Computed values

* triclinic BaGa2GeTe6 (No. 1): r2SCAN atomic volume 35.0 Å³/atom
* orthorhombic Ba-Au-In compound BaAuIn (No. 62): PBE atomic volume 29.6 Å³/atom
* CuCl2 (C2/c): r2SCAN+rVV10 atomic volume 20.3 Å³/atom [experiment: CuCl2 (C2/m): volume 21.92 Å³/atom (diffraction)]
* orthorhombic Sr2MnGaO5 (strontium manganese gallium oxide) (No. 36): r2SCAN atomic volume 13.6 Å³/atom [experiment: Sr2MnGaO5 (Ima2): volume 13.39 Å³/atom (diffraction)]
* monoclinic Li15Mn7SbO24 (No. 5): r2SCAN+U atomic volume 8.6 Å³/atom
* triclinic LaY2ScO6 (lanthanum yttrium scandium oxide) (No. 2): PBE atomic volume 15.1 Å³/atom
* GeTa3Se6 (P6322), no spin: r2SCAN atomic volume 22.3 Å³/atom
* trigonal Zn2Be5Mn3S10 (zinc beryllium manganese sulfide) (No. 156): r2SCAN+rVV10 atomic volume 17.1 Å³/atom